DFT results

crystal  space group  measured  theory  result
tetragonal Zn2HgSeTe2  No. 119  -  PBEsol  mass density 6.565 g/cm³; mean nearest-neighbour distance 2.590 angstrom; a 4.301 angstrom; lattice parameter c 18.20 angstrom; avg. NN distance at the Zn site (4 neighbors) 2.562 angstrom
tetragonal RbMg2AsSe  No. 119  -  r2SCAN  mass density 2.981 g/cm³; mean nearest-neighbour distance 2.675 angstrom; a 4.695 angstrom; lattice parameter c 14.56 angstrom; avg. NN distance at the Mg site (3 neighbors) 2.572 angstrom
tetragonal PbRu2NbO6  No. 123  -  PBEsol  mass density 8.670 g/cm³; mean nearest-neighbour distance 2.073 angstrom; a 3.802 angstrom; lattice parameter c 7.924 angstrom; avg. NN distance at the Nb site (12 neighbors) 2.491 angstrom
hexagonal diamond Sn  P63/mmc  Sn (white tin (β, body-centred tetragonal), I41/amd): density 7.3 g/cm³  PBEsol  mass density 5.683 g/cm³; mean nearest-neighbour distance 2.821 angstrom; a 4.603 angstrom; lattice parameter c 7.563 angstrom; avg. NN distance at the Sn site (4 neighbors) 2.824 angstrom
cubic Cu4Mg4AsP3  No. 215  -  PBE  mass density 4.218 g/cm³; mean nearest-neighbour distance 2.536 angstrom; a 5.891 angstrom; avg. NN distance at the Mg site (10 neighbors) 2.788 angstrom
Ta2CrB2  P4/mbm  a = 5.905, c = 3.231 Å (powder, experimental cell quoted from ICSD 613557)  PBE  mass density 12.67 g/cm³; mean nearest-neighbour distance 2.180 angstrom; a 5.934 angstrom; lattice parameter c 3.243 angstrom; avg. NN distance at the Ta site (6 neighbors) 2.400 angstrom
In3P2As  Cm  -  r2SCAN  mass density 5.007 g/cm³; mean nearest-neighbour distance 2.570 angstrom; a 15.65 angstrom; unit cell dimension b 4.215 angstrom; lattice parameter c 10.05 angstrom; lattice angle β of the conventional cell 105.7 degrees
rhombohedral SnZnO2  No. 166  -  rev-vdW-DF2  mass density 5.810 g/cm³; mean nearest-neighbour distance 2.108 angstrom; a 3.505 angstrom; lattice parameter c 34.83 angstrom; avg. NN distance at the Zn site (2 neighbors) 2.024 angstrom